MgAl$_{2}$Se$_{4}$ [I$\bar{4}$2m], $\mathrm{As_{Se}}$, 1 of 20 replaced by PBEsol → substitutional energy 2.00 eV
La$_{6}$Co$_{2}$Pd [P$\bar{3}$1m] by PBEsol → elastic modulus C$_{33}$ 34.35 GPa, elastic modulus C$_{44}$ 7.47 GPa, ν$_{H}$ 0.300, polycrystalline longitudinal sound velocity 2.320 km s⁻¹, isotropic aggregate V$_{S}$ 1.239 km s⁻¹, Debye temperature from elastic constants 132.4 K
V$_{6}$Au, (10$\bar{1}$0) surface slab, ≈10-Å-thick layer, film plane {541} in the underlying cubic frame, outermost V exchanged for Mn by BEEF-vdW → calculated band-gap energy 0.00 eV
ordered YSc$_{0.5}$Al$_{0.5}$N$_{2}$ [C2/m], $\mathrm{Sr_{Y}}$, 1 of 8 replaced by r²SCAN+rVV10+SOC → calculated width of the largest electronic gap close to E$_{F}$ 1.002 eV, calculated ε(lowest unoccupied) − ε(highest occupied) 0.000 eV
HfCuZn [P$\bar{6}$2m] by r²SCAN+SOC → electronic density of states near the Fermi level (within about 0.2 eV) 0.530 states/eV per atom
CoCu$_{3}$In$_{6}$ [P3m1], (11$\bar{2}$0) facet, 8.9 Å thick film by HSE06 (remark: doubtful) → electronic density of states near the Fermi level (within about 0.2 eV) 0.268 states/eV per atom
RuPtNi$_{2}$Al$_{2}$ [P4mm] by LDA (remark: doubtful: it includes the strain energy of another functional's geometry) → enthalpy of formation -0.44 eV/atom
N$_{2}$S$_{3}$Cl$_{2}$ [P2$_{1}$], 2D slab, 3L by TASK (remark: doubtful) → VBM depth below vacuum 6.09 eV
CaSn$_{2}$Te$_{3}$ [P$\bar{3}$m1], (10$\bar{1}$0) facet, 3.9 Å thick film by PBEsol → calculated band-gap energy 0.47 eV
Hf$_{2}$ZrS$_{4}$Te$_{2}$ [P3m1], $\mathrm{V_{Zr}}^{0}$, vs. pure elements, 36 atoms/cell by optB88-vdW (remark: doubtful: it includes the strain energy of another functional's geometry) → ΔE$_{f}$ 4.87 eV
Hf$_{3}$Cr$_{2}$FeAu$_{3}$Si$_{6}$ [F222] by SOGGA (remark: doubtful: it includes the strain energy of another functional's geometry) → E$_{mix}$ (ref. HfFeAuSi$_{2}$ and HfCrAuSi$_{2}$, both I$\bar{4}$m2) 9.942 meV per atom
YbPt$_{2}$B [P6$_{2}$22] by r2SCAN → enthalpy of formation -0.98 eV/atom
L12 PdCu$_{3}$ [Pm$\bar{3}$m], (311) facet, 6.6 Å thick film by mBEEF (remark: doubtful: it includes the strain energy of another functional's geometry) → γ$_{surf}$ 1.55 J m-2
LaRhAsF [P4/nmm] by PBEsol → mean atomic volume 17.3 A^3/atom
ordered Ga$_{0.5}$Al$_{0.5}$Se$_{0.5}$S$_{0.5}$ [P3m1], 2D slab, 4L by r²SCAN+D3(BJ) → effective mass of electrons 0.54 m0
V$_{2}$MoCr [Fm$\bar{3}$m], (110) facet, 8.4 Å thick film by PBEsol → electronic density of states near the Fermi level (within about 0.2 eV) 1.092 states/eV per atom
Pd$_{3}$Se$_{2}$ [Cmcm], (100) facet, 3.6 Å thick film by MACE-MPA-0 (machine-learned potential) → γ$_{surf}$ 0.19 J m-2
Sr$_{6}$Ga$_{5}$N [R$\bar{3}$c], $\mathrm{In_{Ga}}$ (3-fold site), 1 of 10 replaced by r2SCAN → a-axis length 7.575 Å, unit cell dimension c 40.59 Å, average of the 3 shortest interatomic distances from the doping site 2.862 Å, change in cell volume per atom 1.511 %
TaRhAl$_{2}$ [P4/mmm], $\mathrm{W_{Ta}}$, 1 of 8 replaced by MS0 → electronic density of states near the Fermi level (within about 0.4 eV) 0.343 states/eV per atom
SnWMoS$_{6}$ [Cm], 2D slab, 1 ML by HISS+SOC → calculated min. direct gap 1.259 eV, m$_{h}$* (harmonic average over directions) 0.946 m0
HfPt2S6 [R-3], sheet, 1 layer by rVV10 → effective mass of electrons 1.11 m0
La$_{2}$AsSe [Pmmn], $\mathrm{Ge_{As}}$, 1 of 8 replaced by HSE06 → electronic density of states near the Fermi level (within about 0.4 eV) 0.285 states/eV per atom
Cs$_{2}$BrClF$_{2}$ [I4mm], $\mathrm{V_{F}}^{0}$ (next to 1 Cl and 5 Cs), 30 atoms/cell by RS-DDH (remark: doubtful) → calculated width of the largest electronic gap close to E$_{F}$ 4.088 eV
Tl$_{2}$HSBr [P2$_{1}$/m], (100) facet, 6.0 Å thick film by HSE06 → electron affinity 2.42 eV
Sc2NiAl [P4/mmm], (110) surface, 6.8 Å film by HSE06 → vacuum work function 3.87 eV
YScGe$_{2}$ [Pmc2$_{1}$] by PBEsol → Debye temperature from elastic constants 401.0 K
ScTiN [Pnma] by MS-PBEl → electronic density of states near the Fermi level (within about 0.4 eV) 0.722 states/eV per atom
U$_{2}$N$_{2}$Te [I4/mmm] by PBEsol → a-axis length 3.829 Å, unit cell dimension c 12.37 Å, volumetric mass density 11.57 g/cm^3, mean nearest-neighbour distance 2.451 Å, minimum interatomic distance 2.230 Å; vs experiment: a = 3.967, c = 12.58 Å (diffraction), density = 10.64 g/cm³ ((Na0.25Bi0.75)2O2Cl type, X-ray density)
Rb$_{4}$Zn$_{2}$PbSn [Amm2], $\mathrm{Pb_{Zn}}^{0}$, vs. pure elements, 32 atoms/cell by MACE-MPA-0 (machine-learned potential) → ΔE$_{f}$ 0.06 eV
TaSi$_{2}$ [P3$_{1}$12], $\mathrm{Zn_{Si}}$, 1 of 18 replaced by r²SCAN+rVV10 → electronic density of states near the Fermi level (within about 0.4 eV) 0.264 states/eV per atom
Sr$_{2}$AlNbO$_{6}$ [Fm$\bar{3}$m], $\mathrm{Fe_{Nb}}$, 1 of 4 replaced by MGGAC → cell spin magnetic moment 2.996 μB, maximum site-projected spin moment 2.587 μB
Ti$_{10}$Sn$_{7}$ [P$\bar{3}$1m], $\mathrm{Hf_{Ti}}$ (14-fold site), 1 of 20 replaced by r²SCAN+SOC → substitutional energy 0.09 eV